First-principles data

crystal	space group	system	method	remark	result	measured
InCu5	P-62m, no. 189	(10-10) surface plane, 11.9 Å film	r²SCAN+D3(BJ)-ATM	doubtful	D(E) averaged from about 0.2 eV below to about 0.2 eV above EF 0.409 states/eV per atom	-
W3Ta	Immm, no. 71	(100) surface plane, 9.5 Å film	SOGGA	-	D(E) averaged from about 0.2 eV below to about 0.2 eV above EF 0.781 states/eV per atom	-
Zn3Ag3Mg	P63/m, no. 176	(10-10) surface plane, 13.0 Å film	optPBE-vdW	-	D(E) averaged from about 0.2 eV below to about 0.2 eV above EF 0.308 states/eV per atom	-
Y2Pt2Bi	P4/mbm	(100) surface, 7.9 Å film	HSE06	doubtful	D(E) averaged from about 0.2 eV below to about 0.2 eV above EF 0.314 states/eV per atom	-
FeCo4Al5	P4/mmm	(110) surface, 4.0 Å film	HSE06	-	D(E) averaged from about 0.2 eV below to about 0.2 eV above EF 0.248 states/eV per atom; near-EF spin polarization 2.29 %; maximum local spin moment 2.903 Bohr magnetons	-
SnPd8	I4/mmm, no. 139	(110) surface plane, 11.7 Å film	PBEsol	-	D(E) averaged from about 0.2 eV below to about 0.2 eV above EF 1.102 states/eV per atom	-
Al2Ir	P-62m, no. 189	(10-10) surface plane, 6.1 Å film	HSE06	doubtful	D(E) averaged from about 0.2 eV below to about 0.2 eV above EF 0.355 states/eV per atom	-
TiRhCoZn	F-43m	(110) surface, 6.2 Å film	r²SCAN+rVV10	-	D(E) averaged from about 0.2 eV below to about 0.2 eV above EF 0.666 states/eV per atom	-
AlCu3Ag2	-	thin film exposing the (001) face, about 13 Å thick (on the ordered crystal's own axes)	HSE06	-	D(E) averaged from about 0.2 eV below to about 0.2 eV above EF 0.233 states/eV per atom	-
CoSe2	C2/m	-	OFR2	-	D(E) averaged from about 0.2 eV below to about 0.2 eV above EF 0.336 states/eV per atom	-
AlCo2W	P4/mmm, no. 123	(110) surface plane, 7.6 Å film	LDA	-	D(E) averaged from about 0.2 eV below to about 0.2 eV above EF 0.968 states/eV per atom	-
NbTi4N4	I4/m, no. 87	(100) surface plane, 13.3 Å film	HSE06	-	D(E) averaged from about 0.2 eV below to about 0.2 eV above EF 0.312 states/eV per atom	-
Al2Y6C	Fm-3m, no. 225	(111) surface plane, 5.5 Å film	PBEsol	-	D(E) averaged from about 0.2 eV below to about 0.2 eV above EF 1.315 states/eV per atom	-
Hf4CN	Cmmm, no. 65	(010) surface plane, 15.1 Å film	r²SCAN	-	D(E) averaged from about 0.2 eV below to about 0.2 eV above EF 0.540 states/eV per atom	-
Zn4Pd3Mg2	C2/m, no. 12	-	MS-PBEl	-	D(E) averaged from about 0.2 eV below to about 0.2 eV above EF 0.287 states/eV per atom	-
MnIr2Te6	-	thin film exposing the (010) face, about 8 Å thick (on the ordered crystal's own axes), with Rh for the outermost Ir	BEEF-vdW	-	D(E) averaged from about 0.2 eV below to about 0.2 eV above EF 0.582 states/eV per atom; near-EF spin polarization -0.33 %; maximum local spin moment 3.227 Bohr magnetons	-
BiSnAu	F-43m, no. 216	(110) surface plane, 4.8 Å film	HSE06	-	D(E) averaged from about 0.2 eV below to about 0.2 eV above EF 0.347 states/eV per atom	-
HfNbCSn	P63mc, no. 186	(10-10) surface plane, 8.4 Å film	HSE06	-	D(E) averaged from about 0.2 eV below to about 0.2 eV above EF 0.499 states/eV per atom	-
platinum monoboride	P-3m1, no. 164	(10-10) surface plane, 15.9 Å film	r²SCAN	-	D(E) averaged from about 0.2 eV below to about 0.2 eV above EF 0.182 states/eV per atom	-
RhNi3	Pm-3m	(111) surface, 4.1 Å film	r²SCAN+rVV10	-	D(E) averaged from about 0.2 eV below to about 0.2 eV above EF 1.041 states/eV per atom; near-EF spin polarization -71.33 %; maximum local spin moment 0.975 Bohr magnetons; orbital moment of the most magnetic element 0.085 Bohr magnetons	-
In2Hf	Cmmm, no. 65	(010) surface plane, 20.2 Å film	LDA	-	D(E) averaged from about 0.2 eV below to about 0.2 eV above EF 0.418 states/eV per atom	-
Co2NbB2	Cmc21, no. 36	-	r²SCAN	-	D(E) averaged from about 0.2 eV below to about 0.2 eV above EF 0.694 states/eV per atom	-
NiNbAs	-	thin film exposing the (100) face, about 9 Å thick, with P for the outermost As	HSE06	-	D(E) averaged from about 0.2 eV below to about 0.2 eV above EF 0.358 states/eV per atom	-
CrTa4	-	thin film exposing the (100) face, about 7 Å thick ({210} on the underlying cubic axes), with Nb for the outermost Ta	HSE06	-	D(E) averaged from about 0.2 eV below to about 0.2 eV above EF 0.768 states/eV per atom	-
Np2Se5	P42/nmc	(001) surface, 5.2 Å film	rVV10	-	D(E) averaged from about 0.2 eV below to about 0.2 eV above EF 0.972 states/eV per atom; near-EF spin polarization 87.54 %	-
KRhF6	-	(11-20) film, about 8 Å thick	PBEsol	-	D(E) averaged from about 0.2 eV below to about 0.2 eV above EF 0.928 states/eV per atom; near-EF spin polarization -100 %; maximum local spin moment 1.025 Bohr magnetons	-
Al7Ti3	C2/m, no. 12	(110) surface plane, 11.2 Å film	r²SCAN	-	D(E) averaged from about 0.2 eV below to about 0.2 eV above EF 0.463 states/eV per atom	-
NiIrSrSb2	P4/nmm, no. 129	-	MVS	-	D(E) averaged from about 0.2 eV below to about 0.2 eV above EF 0.480 states/eV per atom	-
CoNi2Cu	R-3m	-	r²SCAN	-	D(E) averaged from about 0.2 eV below to about 0.2 eV above EF 0.849 states/eV per atom; average vF 3.960 10⁵ m/s; near-EF spin polarization -66.04 %; maximum local spin moment 1.981 Bohr magnetons	-
Al2AuBaGe	I4mm, no. 107	-	r²SCAN+SOC	-	D(E) averaged from about 0.2 eV below to about 0.2 eV above EF 0.274 states/eV per atom	-
nickel	R-3m, no. 166	-	BEEF-vdW	-	D(E) averaged from about 0.2 eV below to about 0.2 eV above EF 1.752 states/eV per atom; average vF 2.165 10⁵ m/s; near-EF spin polarization -81.79 %; maximum local spin moment 0.642 Bohr magnetons	Ni (Fm-3m): ordered moment = 0.6 μB (for Ni, reduced to saturation at 0 K)
Nb2CSe2	R-3m, no. 166	2D sheet, 3 layers	rev-vdW-DF2	-	D(E) averaged from about 0.2 eV below to about 0.2 eV above EF 0.233 states/eV per atom	-